1. barium strontium niobium oxide BaSrNb2O6 [P4/mmm]: MACE-MPA-0 (machine-learned potential) (remark: without LO-TO splitting) ω_max(Γ) 576 cm^-1
2. Ag-Cu-Sn compound Ag2CuSn [Pmn21], at p = 10 GPa: PBEsol a-axis lattice constant 4.511 Å, b 4.866 Å, c lattice constant 5.673 Å, crystallographic density Dx 10.61 g/cm3, mean nearest-neighbour distance 2.747 Å, shortest Sn–X distance (X in the first shell) 2.743 Å
3. Y2O3 [R-3c], -1.5% biaxial strain in the (0001) plane: PBE cell volume per atom 14.6 Å3/atom [measured: unstrained Y2O3 (Ia-3): volume 14.89 Å³/atom (diffraction)]
4. AgB2C2Li [P-3m1]: PET-OMat-S (machine-learned potential) C11 560.0 GPa, C12 101.9 GPa, C13 45.81 GPa, C33 177.5 GPa, C44 -57.26 GPa
5. magnesium zinc oxide MgZnO2 [P4/mmm], under uniaxial strain of -3% in the [100] direction: PBE+D3 strain energy Es 7.282 meV/atom, tension-positive uniaxial stress -8.280 GPa
6. W2CoPt [Pmm2], at 2 GPa: revTPSS calculated electronic band gap 0.00 eV
7. zirconium gallium silicide Zr2GaSi3 [C2/m]: PBE crystallographic density Dx 5.428 g/cm3, mean nearest-neighbour distance 2.594 Å, a-axis lattice constant 14.78 Å, b 3.752 Å, c lattice constant 7.426 Å, ∠(a, c) of the conventional cell 90.05 deg
8. B2 AuZn [Pm-3m]: r²SCAN density of states within about 0.2 eV of the Fermi energy 0.224 states/eV per atom, mean carrier speed at the Fermi energy 15.51 10⁵ m/s, polycrystalline shear modulus in the Voigt-Reuss-Hill approximation 22.84 GPa, isotropic Young's modulus in the Voigt–Reuss–Hill (VRH) scheme 64.89 GPa, C11 143.8 GPa, C12 132.4 GPa [measured: C11 147.4 GPa (single crystal, experiment), C12 126.3 GPa (single crystal, ultrasonic pulse echo)]
9. lanthanum scandium aluminum oxide LaScAl2O6 [Imm2], at p = 4.5 GPa: PBEsol cell volume per atom 10.0 Å3/atom
10. BrCuI [P-4m2]: PBE+D3(BJ) C33 24.86 GPa, C44 8.88 GPa
11. copper aluminum telluride CuAlTe2 [P3m1]: SevenNet-0 (machine-learned potential) lowest zone-center optical phonon frequency (negative if imaginary) 47.52 cm^-1
12. zirconium molybdenum nitride ZrMoN2 [P-6m2]: r²SCAN E_form -1.07 eV per atom
13. C5PbSi4 [P3m1]: PBEsol electron effective mass 0.53 mₑ
14. vanadium silicide VSi [Pnma]: PBEsol density of states within about 0.4 eV of the Fermi energy 0.908 states/eV per atom
15. In-Sn compound In3Sn [Cm]: PBEsol cell volume per atom 28.8 Å3/atom
16. Li2PdO2 [Immm], +3% biaxial strain in the (100) plane, other dimensions held: PBE strain energy Es 9.935 meV/atom, average in-plane stress (σxx + σyy)/2 (tensile > 0) 5.091 GPa